Simulation summary

formula & symmetry & system & functional & volume [Å³ per atom] & observed \\
\hline
c-BN & - & - & TPSS & 6.0 & volume = 5.91 Å³/atom (diffraction) \\
ScInGa2Al2N6 & Cm & +0.5% biaxial strain in the (100) plane & r²SCAN & 12.3 & - \\
rhombohedral B2NAs & No. 160 & - & GGA-PBE & 9.9 & - \\
tetragonal Al2CoRu & No. 123 & +2% uniaxial strain along [110] & PET-OMat-S (machine-learned potential) & 12.8 & - \\
cubic Al4SbAs3 & No. 215 & +2.25% biaxial strain in the (001) plane & GFN1-xTB (tight binding) & 22.9 & - \\
cubic perovskite ZrSrO3 & - & at 3 GPa & PET-MAD-S 1.6 (machine-learned potential) & 14.0 & ZrSrO3 (Pnma) at ambient pressure: volume = 13.79 Å³/atom (diffraction) \\
tetragonal MgSnO2 & No. 99 & at 8 GPa & RPBE+D3 & 14.4 & - \\
SnSiO4 & Pmn21 & +0.75% biaxial strain in the (100) plane & DFT-LDA & 9.9 & - \\
SrFe3Si2 & Imma & - & GGA-PBE & 15.1 & - \\
C40 NbSi2 & P6422 & -1.2% biaxial strain in the (0001) plane & r²SCAN & 14.2 & unstrained NbSi2 (P6222): volume = 14.60 Å³/atom (diffraction) \\
rutile SnO2 & - & -1% biaxial strain in the (001) plane & PBE+D3(BJ) & 12.4 & unstrained SnO2 (P42/mnm): volume = 11.92 Å³/atom (diffraction) \\
monoclinic GaAlIn2O6 & No. 8 & - & GGA-PBEsol & 11.6 & - \\
tetragonal Ni2CoSi6 & No. 139 & - & GGA-PBE & 13.1 & - \\
AgCuNiBi & F-43m & - & DFT-LDA & 15.9 & - \\
CaCu5-type Co5La & - & - & vdW-DF2 & 15.7 & volume = 14.96 Å³/atom (diffraction) \\
rhombohedral NbLi2SbO6 & No. 146 & - & SevenNet-l3i5 (machine-learned potential) & 11.8 & - \\
cubic VRb4S4 & No. 215 & +2% biaxial strain in the (110) plane & MACE-MPA-0 (machine-learned potential) & 33.4 & - \\
monoclinic Ge5SnN8 & No. 6 & +0.5% biaxial strain in the (100) plane & GGA-PBE & 13.5 & - \\
NiAs-type MoN & No. 194 & - & GGA-PBEsol & 9.8 & MoN (P63mc): volume = 10.01 Å³/atom (diffraction) \\
Ni2GeSi & Pmc21 & - & GGA-PBEsol & 12.5 & - \\
trigonal Sn2ZnNi & No. 164 & - & GGA-PBEsol & 18.7 & - \\
orthorhombic RuSrO3 & No. 74 & +1.5% biaxial strain in the (001) plane & CHGNet 0.3.0 (machine-learned potential) & 12.7 & unstrained RuSrO3 (Pnma): volume = 12.08 Å³/atom (diffraction) \\
tetragonal Ti3ZrSe8 & No. 115 & +2% biaxial strain in the (100) plane & GFN1-xTB (tight binding) & 23.7 & - \\
NaTl-type CdLi & No. 227 & - & PET-MAD-S 1.6 (machine-learned potential) & 18.5 & - \\
Ge5Si3 & P3m1 & +0.5% uniaxial strain along [11-20] & Tersoff (force field) & 21.7 & - \\
tetragonal Ga2Zr3 & No. 127 & -0.75% biaxial strain in the (001) plane & GGA-PBEsol & 19.2 & unstrained Ga2Zr3 (P4/mbm): volume = 19.94 Å³/atom (diffraction) \\
tetragonal SnZrSr2O6 & No. 123 & at 8 GPa & r²SCAN & 13.3 & - \\
orthorhombic BiMn5Zr12 & No. 71 & - & GGA-PBE & 20.3 & - \\
monoclinic MoW3Se4Te4 & No. 6 & +1.2% uniaxial strain along [100] & rev-vdW-DF2 & 23.4 & - \\
Cs2AgSbI6 & P4/mmm & at 2 GPa & GGA-PBE & 41.1 & - \\
orthorhombic Fe2LiNaF6 & No. 38 & +1% uniaxial strain along [001] & GGA-PBEsol & 10.7 & - \\
Y2Sc5GaN8 & P4/mmm & - & GGA-PBEsol & 11.8 & - \\